{"formula": "trigonal GaInPAs", "sg": "No. 156", "case": "neutral As on the In site, 36 atoms/cell", "xc": "DFT-HSE06", "remark": "doubtful", "net spin moment of the cell [μB]": 0.000}
{"formula": "Cd6SSe2Te3", "sg": "Cm", "xc": "HSE06@PBE", "theoretical band gap [eV]": 1.0}
{"formula": "tetragonal Ga2Ni5FeN2", "sg": "No. 139", "xc": "DFT-PBE", "net magnetic moment [μB/atom]": 0.2}
{"formula": "PbSi5C6", "sg": "Cm", "xc": "DFT-r2SCAN", "mean distance from C to its 4 nearest neighbours [Å]": 1.956}
{"formula": "monoclinic Ga4In2Se3S3", "sg": "No. 8", "case": "atomically thin sheet, 2 layers thick", "xc": "r²SCAN+D3(BJ)", "mean distance to the nearest neighbour [Å]": 2.407, "height between the outermost atoms [Å]": 13.20, "mean spacing of the layers [Å]": 8.117}
{"formula": "(100) orthorhombic FeCo surface", "sg": "No. 65", "case": "8.3-Å-thick slab", "xc": "DFT (LDA)", "density of states within about 0.2 eV of the Fermi level [states/eV per atom]": 1.149, "spin polarisation near the Fermi level [%]": -62.15, "largest spin moment on one atom [μB]": 2.769}
{"formula": "orthorhombic lead bromide (PbBr2)", "sg": "No. 64", "case": "atomically thin sheet, 2 layers thick", "xc": "HSE06@PBE", "electron affinity [eV]": 4.0}
{"formula": "monoclinic sodium hydroxide", "case": "Sr at the Na position, 1 of 16 replaced", "xc": "DFT-PBE", "remark": "doubtful: it includes the strain energy of another functional's geometry", "substitution energy [eV]": -1.0}
{"formula": "trigonal Pt3SSe2Te3", "sg": "No. 156", "xc": "PBE+D3(BJ)", "volume [Å³/atom]": 21}
{"formula": "monoclinic InScSi2O7", "sg": "No. 5", "case": "neutral Si vacancy, pure-element reservoirs, 33-atom supercell", "xc": "DFT-PBE", "remark": "doubtful: it includes the strain energy of another functional's geometry", "formation energy [eV]": 14.4}
{"formula": "epsilon-FeSi", "sg": "P213", "case": "(001) surface, 8.8 Å film", "xc": "SCAN", "remark": "doubtful: it includes the strain energy of another functional's geometry", "surface energy [J/m2]": 2.3}
{"formula": "monoclinic Nb6BC3", "sg": "No. 5", "xc": "r²SCAN+D3(BJ)", "density of states within about 0.4 eV of the Fermi level [states/eV per atom]": 0.379}
{"formula": "(001) body-centered cubic potassium surface", "case": "7.8-Å-thick slab", "xc": "WC", "remark": "doubtful: the k-mesh, or the interpolation on it, may be too coarse", "density of states within about 0.2 eV of the Fermi level [states/eV per atom]": 0.962}
{"formula": "NaCl-type lanthanum monoselenide", "xc": "PET-OMAD-S (machine-learned potential)", "volume [Å³/atom]": 27, "measured": "volume = 27.65 Å³/atom (diffraction)"}
{"formula": "(11-20) rhombohedral WVZrC2 surface", "sg": "No. 160", "case": "9.3-Å-thick slab", "xc": "DFT-r2SCAN", "remark": "doubtful: it includes the strain energy of another functional's geometry", "surface energy [J/m2]": 3.0}
{"formula": "rutile (titanium dioxide)", "case": "(001) facet, 8.8-Å-thick slab", "xc": "DFT-PBEsol", "mean distance to the nearest neighbour [Å]": 1.798, "distance between the film's outermost nuclei [Å]": 7.568, "shortest distance between two atoms [Å]": 1.768}